DFT results

PET-OMat-S (machine-learned potential) gives tetradymite-type Bi2SeTe2 (space group R-3m, rhombohedral) (remark: doubtful: it includes the strain energy of another functional's geometry) a formation energy of -0.3 eV per atom. Experiment gives Bi2SeTe2 (R-3m) a formation enthalpy of -112 kJ/mol, or -0.232 eV/atom.
DFT-PBE gives Pd3Nb2Se8 (space group Pbam, orthorhombic) ((010)-plane biaxial strain: -2.4%) a calculated Eg of 0.4 eV.
GFN1-xTB (tight binding) predicts that GaB4P5 (space group Cm, monoclinic) has a polycrystalline longitudinal sound velocity of 8.887 km s⁻¹, a polycrystalline transverse sound velocity of 5.366 km s⁻¹ and a Debye temperature derived from elastic moduli of 735.5 K.
SevenNet-l3i5 (machine-learned potential) gives Cu3VSeS3 (space group R3m, rhombohedral) ((0001)-plane biaxial strain: +1.5%) a strain energy of 1.741 meV/atom and a mean biaxial stress (tension positive) of 0.905 GPa.
DFT-PBE predicts that Cd3SeTe2 (space group Imm2) has an average volume per atom of 34 A^3/atom.
PBE+D3(BJ) gives 1T-platinum(IV) selenide ((0001)-plane biaxial strain: +2.4%) an ε⊥ (normal to the (0001) plane) of -3.064 %.
PET-OMat-S (machine-learned potential) gives Cs2FeAsI (space group Ima2, orthorhombic) (remark: doubtful: it relaxed to a cell whose proportions differ from the given one's by over 8%) a formation energy of -0.4 eV per atom.
DFT-PBEsol gives NaH2As3O9 (space group P-1, triclinic) ((001)-plane biaxial strain: +1%) a unit-cell edge length a of 7.320 angstrom, a lattice parameter b of 7.637 angstrom, a unit-cell parameter c of 7.926 angstrom, a density of 3.676 g/cm³, an average nearest-neighbor distance of 1.568 angstrom and a distance from oxygen to the closest atom in its first coordination shell of 1.009 angstrom. Experiment gives NaH2As3O9 (P-1) a = 7.167, b = 7.575, c = 7.85 Å (diffraction structure determination, on the paper's own axes).
DFT-r2SCAN gives SrCaTi2O6 (space group P4/mmm, tetragonal) (remark: doubtful: it includes the strain energy of another functional's geometry) a formation energy of -3.5 eV per atom.
DFT (LDA) predicts that δ′-niobium(III) nitride has a density of states within about 0.2 eV of the Fermi energy of 0.201 states/eV per atom and an average Fermi velocity of 4.809 10⁵ m/s.
PW91 predicts that TaNb3N4 (space group P-6m2, hexagonal) (uniaxial strain ∥ [0001]: +0.75%) (remark: doubtful) has a density of states within about 0.2 eV of the Fermi energy of 0.086 states/eV per atom.
vdW-DF-cx gives SnSi3C4 (space group P3m1, trigonal) ((0001)-plane biaxial strain: +1%) an average volume per atom of 12 A^3/atom.